At the optB86b-vdW level, orthorhombic LaFeO<sub>3</sub> [Pnma, orthorhombic] shows a volume per atom of 11.4 Å³/atom. Experimentally, it has a volume of 12.10 Å³/atom (50 K, diffraction).
According to CAM-B3LYP, NiWO4 [P2/c] (on the r2SCAN+U structure) has a computed smallest direct gap of 7.22 eV. In experiments on NiWO4 (P2/c), the smallest direct gap is 3.0 eV (nanostructure, UV-Vis-NIR absorbance).
At the DFT (PBEsol) level, chalcopyrite CuInS<sub>2</sub> [I-42d, tetragonal] (remark: without LO-TO splitting) shows a maximum zone-center phonon frequency (no LO-TO splitting) of 320 cm-1. Experiment gives it a highest zone-centre phonon of 328 cm⁻¹ (infrared spectroscopy).
At the HISS level, Tb<sub>4</sub>GaSbS<sub>9</sub> [Aea2, orthorhombic] (at the r²SCAN equilibrium geometry) (remark: 4f levels left out) shows a computed smallest direct gap of 3.57 eV. Measurements on Tb4GaSbS9 (Aea2) find a band gap of 2.44 eV (orthorhombic).
According to r2SCAN meta-GGA, rutile-type ZnF<sub>2</sub> has a computed smallest direct gap of 4.23 eV. In experiments on it, the band gap is 7.0 eV.
At the revTPSS level, Rb<sub>2</sub>CO<sub>3</sub> [P2<sub>1</sub>/c, monoclinic] shows a computed smallest direct gap of 3.75 eV.
According to vdW-DF2, C15 ZrZn2 [Fd-3m] has a volume per atom of 18.1 Å³/atom. Measurements on it find a volume of 16.86 Å³/atom (diffraction).
According to PBEsol-1/2, orthorhombic PdS2 [Pbca] (on the r2SCAN+rVV10 structure) has a computed band gap of 0.09 eV. In experiments on PdS2 (Pbca), the band gap is 0.7 eV.
According to revPBE, spinel CoCr<sub>2</sub>O<sub>4</sub> has a magnetic moment per atom of 0.43 μ_B/atom. Experiment gives it a saturation moment per atom of 0.0257 μB (spinel).
According to SCAN, 2H-WSe2 [P63/mmc] has a volume per atom of 21.3 Å³/atom. As measured, it has a volume of 20.15 Å³/atom (diffraction).
At the revPBE+D3 level, ilmenite-type NiTiO<sub>3</sub> (remark: D3 may have made this false) shows an a of 5.043 Å and a c-axis lattice parameter of 13.700 Å. Experiment gives NiTiO3 (R-3) a = 5.031, c = 13.788 Å (ilmenite, 298 K).
According to optB86b-vdW, defect chalcopyrite ZnGa<sub>2</sub>Se<sub>4</sub> has a volume per atom of 24.1 Å³/atom.
According to revPBE+D3, CsYTe3O8 [R-3] has a volume per atom of 17.4 Å³/atom. In the lab, it shows a volume of 17.48 Å³/atom (298 K, diffraction).
At the r²SCANh level, Ca<sub>10</sub>Ge<sub>16</sub>B<sub>6</sub>O<sub>51</sub> [Pba2, orthorhombic] (at the r²SCAN equilibrium geometry) shows a computed band gap of 4.72 eV.
According to r²SCAN0, CsCdInTe<sub>3</sub> [C2/c, monoclinic] has a heat of formation of -0.92 eV atom⁻¹.
According to rVV10, cubic CaZrO3 [Pm-3m] has a heat of formation of -3.33 eV atom⁻¹. Experimentally, CaZrO3 (Pnma) has a formation enthalpy of -3.6591 eV/atom (298 K).